Computed values

* Hf2TiSe4S2 (C2/m): rVV10 (remark: doubtful: differences from other cells or methods may come from unequal k-meshes, smearings or other settings; without LO-TO splitting) maximum zone-center phonon frequency (no LO-TO splitting) 302 1/cm
* Ta3W2Co (P4/mmm): r²SCAN+rVV10 average volume per atom 15.8 Å³/atom
* In6NP4As (R3), +2% biaxial strain in the (0001) plane, other dimensions held: HSE theoretical direct band gap 0.330 eV
* HgIn4As4Te (R3m): SevenNet-l3i5+D3(BJ) (machine-learned potential) ΔHf -0.14 eV/atom
* TiSnPtS6 (P3m1): r²SCAN (remark: doubtful: it includes the strain energy of another functional's geometry) ΔHf -0.82 eV/atom
* Tl2ZnGeS4 (I-42m): DFT-LDA electron effective mass m* 0.30 m_0
* TiNbN2 (Pmm2): GGA-PBEsol DOS near EF (about ±0.2 eV) 0.599 states/eV per atom, Fermi velocity averaged over the Fermi surface 2.892 10⁵ m/s, G_VRH 186.9 GPa, Young's modulus (Voigt–Reuss–Hill average) 464.7 GPa, direction-averaged ωp 3.955 eV, bulk resistivity × MFP, directional mean 10.76 10⁻¹⁶ Ω m² [expt.: Ti0.5Nb0.5N (alloy, Fm-3m): plasma energy = 8.57 eV (film, ellipsometry)]
* Rb4RuO4 (C2/m), +1.12% shear strain between [100] and [010]: GGA-PBEsol magnetic moment 0.22 μB/atom
* AsTe2 (C2/m): DFT-LDA average volume per atom 27.7 Å³/atom
* CaPtLi2 (P4/mmm), on the lattice of CaPtAu2: BLYP (remark: without LO-TO splitting) maximum zone-center phonon frequency (no LO-TO splitting) 378 1/cm
* Hf2ZnCd (P4/mmm): GGA-PBEsol basal-plane ρλ 9.030 10⁻¹⁶ Ω m², (ρλ)_c 22.51 10⁻¹⁶ Ω m², ν_VRH 0.334, longitudinal sound velocity vl (polycrystalline) 3.775 km s⁻¹, shear sound speed (polycrystalline) 1.883 km s⁻¹, θD^el 236.8 K
* TiW3 (Immm): SevenNet-l3i5 (machine-learned potential) average volume per atom 16.0 Å³/atom
* LiNa2CuO2 (I4/mmm): r²SCAN average volume per atom 13.8 Å³/atom
* β-cristobalite-type GeO2 (I-42d), +3% biaxial strain in the (001) plane: PET-OMat-S (machine-learned potential) average volume per atom 17.3 Å³/atom [expt.: unstrained GeO2 (P42/mnm): volume = 9.20 Å³/atom (diffraction)]
* La4Al3GaO12 (P-1): SevenNet-0 (machine-learned potential) (remark: doubtful: the cell is unstable against strain in DFT) K0 164 GPa
* C15 NbCr2 (Fd-3m): SCAN DOS near EF (about ±0.2 eV) 1.063 states/eV per atom
* Ca2RuNiGe2 (P-4m2): PET-OMat-S (machine-learned potential) (remark: without LO-TO splitting) maximum zone-center phonon frequency (no LO-TO splitting) 251 1/cm
* CdZn4Se4Te (R3m), at 2 GPa: GGA-PBEsol average volume per atom 23.7 Å³/atom
* AgAl7 (P2/m): GGA-PBEsol DOS near EF (about ±0.2 eV) 0.388 states/eV per atom
* Te2Se (R3m): HSE06+D3(BJ) theoretical direct band gap 0.927 eV
* BeZnSe2 (P3m1), -3% uniaxial strain along [0001]: OFR2 average volume per atom 19.4 Å³/atom
* Sr2Ag3 (Immm): HSE (remark: doubtful: it relaxed to a cell whose proportions differ from the given one's by over 8%) DOS near EF (about ±0.2 eV) 0.377 states/eV per atom
* PtGe (Imm2): r²SCAN+SOC DOS near EF (about ±0.4 eV) 0.434 states/eV per atom
* KTaP2 (I-42d): HISS theoretical direct band gap 1.419 eV